Simulation summary

compound, space group, case, theory, cell volume per atom [Å³/atom], experiment
GeBiSbTe₄, #119, -, PET-MAD-S 1.6 (machine-learned potential), 32.9, -
CeMoSi, P4/nmm, -, DFT-PBEsol, 19.4, -
YLuO₃, #161, uniaxially strained by -0.75% along [11-20], PET-MAD-S 1.6+D3(BJ) (machine-learned potential), 13.9, -
LiAgSe, #129, "biaxial ε∥ = +1%, (001) plane", MACE-MPA-0 (machine-learned potential), 18.6, -
GeO₂, #70, -, DFT-PBEsol, 16.5, GeO2 (P42/mnm): volume = 9.26 Å³/atom (diffraction)
Zr₃CN, #161, -, DFT (LDA), 14.3, -
InAlO₃, #148, -, MACE-MPA-0 (machine-learned potential), 10.8, -
SrCaZr2O6, Imm2, -, SevenNet-l3i5 (machine-learned potential), 14.0, -